{"compound": "trigonal AsBi₂ClY₂", "space_group": "P3m1, trigonal", "method": "r2SCAN+D3(BJ)", "average DOS within approximately ±0.4 eV of the Fermi level [states/eV per atom]": 0.654}
{"compound": "cubic O₂Zr", "method": "DFT-PBE", "CBM effective mass [mₑ]": 0.82}
{"compound": "monoclinic ordered Hf₀.₅Zr₀.₂₅Ti₀.₂₅N", "space_group": "P2/m, monoclinic", "system": "(001)-plane biaxial strain: -2%", "method": "PET-OMat-S (machine-learned potential)", "strain-induced change in total energy [meV/atom]": 11.99, "average in-plane stress (σ_xx + σ_yy)/2 (tensile > 0) [GPa]": -8.720}
{"compound": "rhombohedral indium gallium sulfide InGaS₃", "space_group": "R3c, rhombohedral", "system": "(0001)-plane biaxial strain: -0.8%", "method": "DFT-PBE", "volume [A^3/atom]": 20.6}
{"compound": "cubic BP", "space_group": "F4̄3m, cubic", "system": "constrained to the BAs lattice", "experiment": "BP (F-43m): smallest direct gap 4.25 eV (film, photo- and electroreflectance)", "method": "HSE06@PBE", "calculated minimum direct energy gap [eV]": 4.080}
{"compound": "monoclinic indium iodide InI₃", "space_group": "P2₁/c, monoclinic", "system": "(001)-plane biaxial strain: -3%", "method": "HSE06@PBE", "calculated minimum direct energy gap [eV]": 2.969}
{"compound": "In2Ga2Se3Te", "space_group": "P3m1", "method": "HSE06@PBE", "calculated energy gap [eV]": 0.73}
{"compound": "orthorhombic titanium molybdenum niobium oxide TiMo₂NbO₈", "space_group": "Immm, orthorhombic", "method": "CHGNet 0.3.0 (machine-learned potential)", "remark": "doubtful: it relaxed to a cell whose proportions differ from the given one's by over 8%", "volume [A^3/atom]": 12.0}
{"compound": "orthorhombic cobalt nickel silicide Co₃NiSi₈", "space_group": "Cmmm, orthorhombic", "method": "DFT-PBEsol", "average DOS within approximately ±0.4 eV of the Fermi level [states/eV per atom]": 0.265}
{"compound": "SmCo2Al3", "space_group": "P6/mmm", "system": "+1.5% biaxial strain in the (0001) plane", "method": "DFT-PBEsol", "spin polarization ratio near the Fermi energy [%]": 67.90, "largest on-site spin moment [μ_B]": 5.401, "average in-plane stress (σ_xx + σ_yy)/2 (tensile > 0) [GPa]": 2.038}
{"compound": "rhombohedral PS₃Ti", "space_group": "R3̄, rhombohedral", "method": "DFT-HSE06", "remark": "doubtful: a missing or small moment may come from starting with too little spin, or none", "net magnetic moment μ [μB/atom]": 0.00}
{"compound": "monoclinic GeNiPtSi", "space_group": "P2₁/m, monoclinic", "system": "+1% strain applied along the [100] axis", "method": "MACE-MPA-0 (machine-learned potential)", "strain-induced change in total energy [meV/atom]": 0.615, "uniaxial stress (+ tensile, − compressive) [GPa]": 1.333}